formula, symmetry, experimental value, functional, remark, result
cattierite (cobalt disulphide), -, "saturation moment per atom 0.3033 μB (pyrite, single crystal, magnetometry)", r2SCAN-L, -, magnetization M 0.33 μB per atom
HfAu2, "I4/mmm, No. 139", -, r2SCANh, -, average volume per atom 18.3 Å³ per atom
rutile chromium(IV) oxide, -, saturation moment per atom 0.677 μB (extrapolated to 0 K), optB86b-vdW, -, magnetization M 0.67 μB per atom
cubic spinel cadmium dichromium tetraoxide, -, -, GGA-PBE, in its own antiferromagnetic order, magnetization M 0.00 μB per atom